First-principles data

According to PBEsol+DMFT, MgGa2TiO6 [R3] has a long-time d-shell moment in the paramagnet (maximum over sites) of 0.000 Bohr magnetons and a largest instantaneous d-shell magnetic moment of 1.148 Bohr magnetons.
At the hybrid DFT (HSE06) level, HfCu3S4 [I-42m] shows an enthalpy of formation of -0.7 eV per atom.
At the r²SCAN+SOC level, Ca3LaAl8 [P3m1] shows a mean density of states in a window of roughly ±0.4 eV centred on EF of 0.483 states/eV per atom.
According to DFT-PBEsol, Ni4Al3Ge [Im-3m] has a mean density of states in a window of roughly ±0.4 eV centred on EF of 0.372 states/eV per atom, a modulus of rigidity (Hill average) of 66.20 GPa, an E_VRH of 176.5 GPa, a largest normal-mode wavenumber at the simulation cell's Brillouin-zone center of 354.4 cm-1, a mixing enthalpy with respect to Pm-3m NiAl and Pm-3m NiGe of -19.69 meV per atom and a Hill-averaged Poisson ratio of 0.333.
At the PET-MAD-S 1.6 (machine-learned potential) level, AuAlSeTe [I2_12_12_1] (remark: without LO-TO splitting) shows a highest optical phonon frequency at Γ of 355 cm-1.
According to hybrid DFT (HSE06), TiVTaC3 [Imm2] has a computed bandgap energy of 0.0 eV.
At the BEEF-vdW level, HfZrPt2S8 [C2/m] (remark: doubtful: it relaxed to a cell whose proportions differ from the given one's by over 8%) shows an effective mass of electrons of 0.63 m₀.
According to DFT-PBEsol, Cs2SnCl2I2 [I4/mmm] (under biaxial strain of +1.6% in the (100) plane, other dimensions fixed) has a lowest Γ-point phonon frequency excluding acoustic modes (imaginary reported as negative) of 24.29 cm-1.
At the PET-OMat-S (machine-learned potential) level, AlNb4 [C2/m] shows a volume per atom of 18 A^3/atom.
According to DFT (r2SCAN), B4AlPSb4 [R3m] has an enthalpy of formation of 0.3 eV per atom.
According to DFT (r2SCAN), HfCo2Ga [Fm-3m] (uniaxial strain ε = -1% along [111]) has a volume per atom of 13 A^3/atom.
At the DFT-PBEsol level, sodium tungstate [I-42m] shows a static dielectric constant κ of 4. Experimentally, Na2WO4 (Fd-3m) has a static permittivity of 5.7 (ceramic, microwave frequency, cold sintered, optimised sintering and heat treatment).
At the DFT-PBEsol level, 4H-ZnS [P63mc] (-0.8% uniaxial strain along [0001]) (remark: without LO-TO splitting) shows a highest optical phonon frequency at Γ of 340 cm-1. When unstrained ZnS (F-43m) is measured, the highest zone-centre phonon is 277 cm⁻¹ (Raman scattering at room temperature).
At the PET-OMAD-S (machine-learned potential) level, Al3N2As [P6_3mc] shows a volume per atom of 14 A^3/atom.
According to hybrid DFT (HSE06), Sc2AlN3 [Immm] has an a-axis lattice constant of 3.066 angstrom, a cell length b of 4.433 angstrom, a c-axis lattice parameter of 9.186 angstrom, a D_calc of 4.227 g/cm3, an average nearest-neighbour interatomic distance of 2.128 angstrom and a minimum first-shell distance around N of 2.094 angstrom.
According to DFT-PBEsol, KScO2 [P6_3/mmc] (in the unit cell of KLuO2) has a lowest Γ-point phonon frequency excluding acoustic modes (imaginary reported as negative) of 59.05 cm-1, a ⟨ε∞⟩ of 3.926, a long-wavelength refractive index n∞ averaged over polarisation directions of 1.981 and an optical anisotropy Δn (ne − no) of -0.217.
At the r²SCAN-L level, Pb3Zn3Se5Te [P3m1] shows a volume per atom of 31 A^3/atom.
According to DFT-PBEsol, V2MoPd [P4/mmm] has a θD from the mean sound velocity of 394.6 K.
At the r²SCAN-L level, V2Pd [P4/nmm] shows an enthalpy of formation of -0.2 eV per atom.
At the MS-B86bl level, PtNi5 [P-6m2] ((0001) biaxial strain, ε = +1.5%) shows a mean density of states in a window of roughly ±0.2 eV centred on EF of 1.069 states/eV per atom, a near-EF spin polarization of -68.76 %, a highest spin moment of any atom of 0.925 Bohr magnetons and an average in-plane stress (σxx + σyy)/2 (tensile > 0) of 5.161 GPa.
According to HISS, Ba2CaNbO6 [C2/m] (uniaxial strain ε = -4.5% along [100]) has a computed bandgap energy of 0.0 eV.
At the DFT (r2SCAN) level, B2 RuAl [Pm-3m] (-1% biaxial strain in the (110) plane) shows a volume per atom of 13 A^3/atom. Measurements on unstrained RuAl (Pm-3m) find a volume of 13.39 Å³/atom (diffraction).
According to mBJ, CaCdZn2Te4 [P-4m2] has an effective mass of electrons of 0.22 m₀.
According to DFT-PBEsol, IrAl3 [P-3m1] has a room-temperature resistivity of 11 micro-ohm cm.